EAM (force field) gives NiAl5 in No. 164 an atomic volume of 16 Å3/atom. HSE06 hybrid DFT gives Cu4InSn2Sb in No. 139 an atomic volume of 20 Å3/atom. EAM (force field) predicts that Co2PdNi3 in No. 10 has an atomic volume of 12 Å3/atom. CHGNet 0.3.0 (machine-learned potential) gives CsInI3 in R-3 (+0.75% biaxial strain in the (0001) plane) an atomic volume of 51 Å3/atom. r²SCAN+rVV10 predicts that V2MnS4Se2 in No. 156 (remark: doubtful) has an atomic volume of 19 Å3/atom. rev-vdW-DF2 predicts that NbSnPtS6 in No. 156 (4 GPa) has an atomic volume of 19 Å3/atom. PET-OMAD-S (machine-learned potential) gives orthorhombic KCNS (uniaxial strain ∥ [100]: +3%) an atomic volume of 21 Å3/atom. In experiments on unstrained KCNS (Pbcm), the volume is 20.93 Å³/atom (diffraction). DFT-LDA predicts that SiClF3 in No. 36 (3 GPa) has an atomic volume of 14 Å3/atom. r2SCAN meta-GGA gives Yb3InC in No. 221 (remark: doubtful: two programs disagree under PBEsol) an atomic volume of 25 Å3/atom. r2SCAN meta-GGA predicts that NpSn3 in No. 221 (biaxial ε∥ = +3%, (001) plane) has an atomic volume of 27 Å3/atom. Experiment gives unstrained NpSn3 (Pm-3m) a volume of 24.77 Å³/atom (diffraction). DFT-LDA gives Mn6CN2 in No. 162 (5 GPa) (remark: doubtful: it relaxed to a cell whose proportions differ from the given one's by over 8%) an atomic volume of 9 Å3/atom. MS-PBEl predicts that CaAs in No. 225 has an atomic volume of 28 Å3/atom. Measurements on CaAs (P-62m) find a volume of 26.39 Å³/atom (diffraction). MS-PBEl predicts that Au6CdPb in No. 25 has an atomic volume of 19 Å3/atom. PET-OMat-S (machine-learned potential) gives HgZn5Se2Te4 in P3m1 an atomic volume of 29 Å3/atom. HISS predicts that V4O9 in Pnma has an atomic volume of 12 Å3/atom. When V4O9 (Pnma) is measured, the volume is 11.76 Å³/atom (diffraction). r2SCAN meta-GGA gives Ca3Nb2O8 in No. 166 an atomic volume of 14 Å3/atom.